DFT results

| crystal | space group | case | method | remark | result | experiment |
|---|---|---|---|---|---|---|
| SrCu2 | Fd-3m | on the lattice of SrPt2 | DFT (r2SCAN) | - | density of states N(E) averaged over approximately EF ± 0.2 eV 0.649 states/eV per atom | - |
| D019 GaFe3 | P6_3/mmc, no. 194 | +1.6% (10-10) biaxial strain, out-of-plane dimension fixed | DFT (r2SCAN) | - | density of states N(E) averaged over approximately EF ± 0.2 eV 0.526 states/eV per atom; electron spin polarization in an energy window around EF -29.95 %; largest local spin magnetic moment μ_spin 2.755 Bohr magnetons; ΔE vs. the undeformed cell 1.165 meV atom⁻¹; avg. in-plane stress (+ = tension) 2.243 GPa | unstrained GaFe3 (Fm-3m): ordered moment = 1.7 μB (for Fe) |
| SrGa3 | R-3m | - | r²SCAN+D4 | doubtful: it includes the strain energy of another functional's geometry | formation energy per atom -0.4 eV per atom | - |
| Ge2Y2S5 | P-3m1 | - | r²SCAN+rVV10 | - | lowest zone-centre optic mode frequency (negative when imaginary) -97.30 cm-1 | - |
| cubic ordered FeSi0.75Ge0.25 | Im-3m, no. 229 | - | RPA@r²SCAN | - | formation energy per atom -0.2 eV per atom | - |
| orthorhombic ordered CaAuAs0.75P0.25 | Fmm2, no. 42 | - | hybrid DFT (HSE06) | - | density of states N(E) averaged over approximately EF ± 0.4 eV 0.166 states/eV per atom; enthalpy of mixing ΔH_mix from the P-6m2 end members CaAuAs and CaAuP -0.084 meV atom⁻¹ | - |
| orthorhombic PdRbCsF4 | Pmmm, no. 47 | - | hybrid DFT (HSE06) | - | atomic volume 24 A^3/atom | - |
| MAX-phase GaMo2C | - | - | RPA@r²SCAN | - | formation energy per atom -0.2 eV per atom | - |
| tetragonal Al2PdIr2FeTi2 | P-4m2, no. 115 | +1% equibiaxial strain in (001) | SevenNet-l3i5 (machine-learned potential) | without LO-TO splitting | highest-frequency Γ mode without LO–TO splitting 324 cm-1 | - |
| rhombohedral MoCl6 | R-3, no. 148 | external pressure of 8 GPa | PBEsol+DMFT | - | theoretical Eg 0.6 eV | - |
| triclinic MoLuO4Cl | P-1, no. 2 | +2% (001) biaxial strain, out-of-plane dimension fixed | hybrid DFT (HSE06) | - | theoretical Eg 4.0 eV | - |
| FrNa2AsO4 | I-42m | - | r²SCAN+D3(BJ) | - | atomic volume 17 A^3/atom | - |